Simulation summary

[HISS+SOC] CuAuBi2Te6 (Cm), +1.6% uniaxial strain along [001] (remark: doubtful: the gap is so narrow that the bands may be crossed or inverted): calculated energy gap = 0.13 eV
[SG4] Y4RuNi3 (I4/mmm): electronic DOS in a window of about ±0.4 eV centered on the Fermi energy = 0.626 states/eV per atom
[r²SCAN] Pb3HfTi2O9 (Pm): ρ_calc = 8.711 g/cm^3, average nearest-neighbour interatomic distance = 2.028 Å, lattice constant a = 5.771 Å, unit cell dimension b = 3.985 Å, c-axis length = 8.954 Å, lattice angle β of the conventional cell = 105.7 deg
[r²SCAN] Co2CuPtTi2Si6 (Pm): Ti-site bond length averaged over the 8 nearest neighbours = 2.680 Å
[HSE06] NaSnSb (P63mc) (remark: doubtful: it includes the strain energy of another functional's geometry): E_form = -0.27 eV/atom
[r²SCAN] CaAg6Ge2 (P4/mmm), on the lattice of CaAg6Sn2: Poisson's ratio νH in the Hill approximation = 0.331, polycrystalline P-wave velocity = 3.017 km s⁻¹, polycrystalline shear wave velocity = 1.518 km s⁻¹, θD from elastic constants = 182.5 K
[r²SCAN] AgZnBi (C2/m): V/N = 22.8 A^3/atom
[PET-OMat-S (machine-learned potential)] PtFe6Ni7 (P4/mmm): elastic constant C44 = 114.5 GPa, Poisson's ratio νH in the Hill approximation = 0.304, polycrystalline P-wave velocity = 5.540 km s⁻¹, polycrystalline shear wave velocity = 2.941 km s⁻¹, θD from elastic constants = 432.2 K
[GGA-PBEsol] Sr2FeCuP2 (P-6m2) (remark: not the ground state): net spin moment = 0.35 μB per atom
[MACE-MPA-0 (machine-learned potential)] HfTiNi2Cu2In2 (P-4m2), P-4m2 order with 33% unlike pairs: energy relative to the P-4m2 ordering with 100% unlike pairs = 79.96 meV/atom
[r²SCAN] Pd2B (Pnnm), -0.8% uniaxial strain along [010]: first-shell B bond distance (max.) = 2.134 Å, mean ε_trans = 0.375 %
[HSE12] Ag8Co (I4/mmm) (remark: not the ground state): calculated energy gap = 0.00 eV
[PET-OMAD-S (machine-learned potential)] Hf3Si3N8 (R3), +3% biaxial strain in the (0001) plane: V/N = 12.1 A^3/atom
[TM] Zr3S3Se2Te (P3m1), +1.6% biaxial strain in the (0001) plane: electronic DOS in a window of about ±0.2 eV centered on the Fermi energy = 0.223 states/eV per atom
[r²SCAN] NaInO2 (R-3m), -2.4% uniaxial strain along [1-100]: ΔE vs. the undeformed cell = 4.691 meV/atom, uniaxial stress σ (positive in tension) = -4.942 GPa
[PBEsol+DMFT] Fe12Co3Ni (Pm-3m): calculated energy gap = 0.00 eV
[HSE06] Pb4SnSeTe4 (I4/mmm): calculated energy gap = 0.76 eV
[r²SCAN] Ca2ZnSb2 (C2/m): average Sb-site bond length (first coordination sphere) = 3.276 Å
[HSE06] Ca3Sc2O6 (I4/mmm): calculated smallest direct gap = 4.412 eV, mh* (harmonic average over directions) = 1.183 m0
[HSE06+D3] SbNO2F6 (Cmmm), at 8 GPa: lattice constant a = 6.591 Å, c-axis length = 5.400 Å, ρ_calc = 4.189 g/cm^3, average nearest-neighbour interatomic distance = 1.651 Å, minimum first-shell distance around Sb = 1.869 Å, first-shell Sb bond distance (max.) = 1.886 Å; vs experiment: SbNO2F6 (Cmmm): a = 6.812, b = 7.352, c = 5.566 Å (150 K, X-ray diffraction, on the paper's own axes)
[rVV10] C3H9ClSi (P21/m), at 0.5 GPa: V/N = 10.2 A^3/atom; vs experiment: C3H9ClSi (P21/m) at ambient pressure: volume 11.72 Å³/atom (157 K, diffraction)
[TPSS] cubic perovskite SrNbO3 (Pm-3m): electronic DOS in a window of about ±0.2 eV centered on the Fermi energy = 0.241 states/eV per atom
[HSE06] ScInS2 (P63/mmc), -1% biaxial strain in the (10-10) plane: calculated smallest direct gap = 2.176 eV, mh* (harmonic average over directions) = 0.283 m0, ΔE vs. the undeformed cell = 1.637 meV/atom, mean in-plane stress (negative in compression) = -1.179 GPa
[optPBE-vdW] ScSeCl (Pmmn) (remark: doubtful): mh* (harmonic average over directions) = 0.569 m0
[r²SCAN] La2FeAlO6 (C2/m), +1% biaxial strain in the (001) plane (remark: doubtful): mh* (harmonic average over directions) = 1.728 m0
[M06-SX] In2Al4N5Sb (P3m1): calculated energy gap = 0.00 eV
[r²SCAN] CuC4N6 (P42/mnm), on the lattice of MnC4N6: net spin moment = 0.09 μB per atom
[GGA-PBEsol] Ba4SrCaN2Bi2 (Cmmm): lowest q = 0 optical phonon frequency ν_opt (minus sign if imaginary) = -31.56 cm-1
[sX-LDA] Al2InAs3 (Cmc21), -0.75% uniaxial strain along [001]: calculated smallest direct gap = 1.687 eV
[PET-MAD-S 1.6 (machine-learned potential)] Rh3Zn (Imm2): V/N = 13.6 A^3/atom
[HSE06] MoNi2Ag (P4/mmm): electronic DOS in a window of about ±0.2 eV centered on the Fermi energy = 0.432 states/eV per atom, mean magnitude of the group velocity on the Fermi surface = 6.727 10⁵ m/s
[GAM] Sr3Ru2Se7 (I4/mmm): V/N = 26.6 A^3/atom